With revTPSS, we obtain for CsCrTe2 [R3m, rhombohedral] a highest spin moment of any atom of 3.223 Bohr magnetons.
With r2SCAN+D3(BJ), we obtain for TiCu3O4 [P2/m] a highest spin moment of any atom of 0.641 Bohr magnetons.
Calculations on CePt3B [Pm-3m, cubic] with r2SCAN yield a highest spin moment of any atom of 0.541 Bohr magnetons.
Calculations on a Si atom occupying an O lattice site (site 2 of 5) in beta-MgMoO4 [C2/m, monoclinic] (on 1 of 32 sublattice sites) with r2SCAN+rVV10 (remark: doubtful: differences from other cells or methods may come from unequal k-meshes, smearings or other settings) yield a highest spin moment of any atom of 0.423 Bohr magnetons.
Calculations on the (001) face of TiMnO4 [P2/c, monoclinic] (7.3-Å-thick slab) with LDA (remark: not the ground state) yield a highest spin moment of any atom of 2.803 Bohr magnetons.
Calculations on Hf substituting for Ag in delafossite AgInO2 [R-3m] (1 in 7) with r2SCAN (remark: doubtful: differences from other cells or methods may come from unequal k-meshes, smearings or other settings) yield a highest spin moment of any atom of 0.115 Bohr magnetons.
Calculations on the (0001) face of MgCoO3 [R-3, rhombohedral] (9.0-Å-thick slab) with r2SCAN yield a highest spin moment of any atom of 0.688 Bohr magnetons.
With r2SCAN+rVV10, we obtain for GeCu2O4 [C2/c] a highest spin moment of any atom of 0.691 Bohr magnetons. In experiments on GeCu2O4 (I41/amd), the ordered moment is 0.89 μB (for Cu, roughly, at 2 K, by neutron diffraction, on a powder).
Calculations on a Ga atom occupying a Ta lattice site in cubic double perovskite Sr2AlTaO6 (on 1 of 4 sublattice sites) with r2SCAN yield a highest spin moment of any atom of 0.194 Bohr magnetons.
With HSE03, we obtain for BaYMnS4 [P21/m, monoclinic] a highest spin moment of any atom of 3.654 Bohr magnetons.
With r2SCAN+rVV10, we obtain for the (11-20) face of LiRaFeF6 [P312, trigonal] (10.6-Å-thick slab) a highest spin moment of any atom of 4.167 Bohr magnetons.
Calculations on Na2MnBr2Cl2 [Pmm2, orthorhombic] with SCAN yield a highest spin moment of any atom of 4.541 Bohr magnetons.
Calculations on SrVP2O8 [C2/m, monoclinic] with BEEF-vdW yield a highest spin moment of any atom of 0.980 Bohr magnetons.
Calculations on a neutral vacancy on the Na sublattice (site 4 of 4) in Na4FeO3 [Cc, monoclinic] (32-atom simulation cell) with HSE06 yield a highest spin moment of any atom of 3.398 Bohr magnetons.
With r2SCAN, we obtain for Rb2CuCl2Br2 [P21/c, monoclinic] (remark: doubtful: the moment doesn't fit the electron count, so bands are partly filled on this k-mesh) a highest spin moment of any atom of 0.468 Bohr magnetons.
With HSE06, we obtain for a (010)-oriented slab of RbCo3O6 (film thickness ~13 Å, plane indexed on the ordered lattice, Ir replacing the outermost Co atoms) a highest spin moment of any atom of 1.078 Bohr magnetons.